At the PBEsol level, Ag1 Co1 Cu1 Mo1 (space group F-43m) shows a volume per atom of 13.2 Å3/atom.

In experiments on unstrained Al1 Na1 Si1 (P4/nmm), the volume is 21.03 Å³/atom (diffraction). At the SevenNet-0 (machine-learned potential) level, Al1 Na1 Si1 (space group P4/nmm) (+1% isotropic strain within the (001) plane) shows a volume per atom of 21.4 Å3/atom.

According to r²SCAN, Au5 Cd1 (space group F-43m) has a volume per atom of 19.2 Å3/atom.

At the PBE level, Al1 Cu2 Ni1 (space group P2/m) shows a volume per atom of 12.2 Å3/atom.

In the lab, Au1 In2 (Fm-3m) shows a volume of 22.91 Å³/atom (diffraction). According to PET-OMAD-S (machine-learned potential), Au1 In2 (space group Fm-3m) has a volume per atom of 23.3 Å3/atom.

According to PBE, ordered Si$_{0.5}$Ge$_{0.25}$Sn$_{0.25}$ (space group P-4m2) (-1% isotropic strain within the (001) plane) has a volume per atom of 24.6 Å3/atom.

Measurements on Sn (I41/amd) at ambient pressure find a volume of 27.05 Å³/atom (diffraction). According to r²SCAN, beta-tin (external pressure of 4 GPa) has a volume per atom of 25.9 Å3/atom.

As measured, CdS (P63mc) at ambient pressure has a volume of 25.12 Å³/atom (diffraction). According to PBEsol, hexagonal cadmium(II) sulfide (external pressure of 4.5 GPa) has a volume per atom of 23.3 Å3/atom.

According to PBEsol, TiSiO4 (space group I-4m2) (+1.2% uniaxial strain along [110]) has a volume per atom of 10.1 Å3/atom.

At the PBE level, TaNbSi (space group P3m1) shows a volume per atom of 17.7 Å3/atom.

When ZrRu (Pm-3m) is measured, the volume is 17.21 Å³/atom (diffraction). At the PBEsol level, B2 ZrRu (space group Pm-3m) shows a volume per atom of 16.9 Å3/atom.

At the PET-OMAD-S (machine-learned potential) level, F1 H1 K2 (space group P4/mmm) shows a volume per atom of 19.9 Å3/atom.

Measurements on Cu3NbS4 (P-43m) find a volume of 20.80 Å³/atom (294 K, diffraction). At the PBEsol level, sulvanite Cu3NbS4 (space group P-43m) shows a volume per atom of 20.0 Å3/atom.

According to r²SCAN, ordered Ge$_{0.25}$Si$_{0.75}$ (space group P-4m2) has a volume per atom of 20.7 Å3/atom.

According to LDA, Co4 Sc1 Si4 Zr1 (space group Cmmm) has a volume per atom of 12.9 Å3/atom.

Experimentally, HfO2 (P21/c) has a volume of 11.53 Å³/atom (diffraction). At the PBEsol level, anatase hafnium dioxide (space group I4$_1$/amd) shows a volume per atom of 13.8 Å3/atom.